DFT results

Bi2 Cs2 O5 [#1], [100] axis strained uniaxially by -1.5% by PBEsol -> static permittivity 13
C2 In1 K1 O6 [#148] by r2SCAN -> static permittivity 7
Ga1 O4 V1 [#63] by r2SCAN -> static permittivity 10
Al3 Ga1 N5 Y1 [#44], +1.5% (100) biaxial strain, out-of-plane dimension fixed by PBEsol -> static permittivity 11
ScTaO4 [C2/m] by PBEsol -> static permittivity 17
Ca1 Cd1 O1 S1 [#186] by r²SCAN+D4 -> static permittivity 11
Li3WO3F3 [R3] by r2SCAN -> static permittivity 10
S1 Se3 Te1 Zn5 [#8], ε_biax = +2% in the (001) plane by r2SCAN -> static permittivity 10
AlInO2 [I4mm], +2% uniaxial strain along [110], other dimensions held by r2SCAN -> static permittivity 10
O2 Si1 [#14], ε_biax = -1.6% in the (001) plane by r2SCAN -> static permittivity 4 [experiment: unstrained O2 Si1 (amorphous, silica glass): static permittivity 3.8 (298 K)]
CuPS3 [P42/mnm], +1.2% uniaxial strain along [001] by r²SCAN+D4 -> static permittivity 9
Bi1 La1 Li2 Te4 [#10], lattice parameters set to Li₂YBiTe₄ values by PBEsol -> static permittivity 37
alpha-Li₂O, [001] axis strained uniaxially by +1.5% by PBEsol -> static permittivity 8 [experiment: Li2O (Fm-3m): static permittivity 8.06 (by infrared reflectivity, on a single crystal)]
Cd1 O4 Rb2 Zr1 [#82] by PBEsol -> static permittivity 10
Ba1 O7 Sr1 V2 [#5] by r²SCAN+D3(BJ) -> static permittivity 10
Ba1 O8 S2 Zn1 [#148] by r²SCAN+D4 -> static permittivity 8
O4 Sc2 Sr1 [#62] by r2SCAN -> static permittivity 18
cubic ZnTe, shear strain of +6.75% between the [001] and [110] directions by LDA (remark: doubtful) -> static permittivity 11 [experiment: unstrained ZnTe (cubic, F-43m): static permittivity 10.4 (300 K)]
Li6 Po2 Te1 [#71] by PBEsol -> static permittivity 9
HfRhBi [F-43m], on the lattice of HfRhSb by PBEsol (remark: doubtful) -> static permittivity 24
Bi4 Ir4 S3 Se1 [#146] by PBEsol (remark: doubtful) -> static permittivity 32
Cd1 Na2 Se2 Si1 Te2 [#5] by PBEsol -> static permittivity 14
Mo1 O4 Sn1 [#198], ε_biax = +1.5% in the (001) plane by r2SCAN -> static permittivity 16
CuAl3As2Te2 [P-4m2] by PBEsol (remark: doubtful) -> static permittivity 12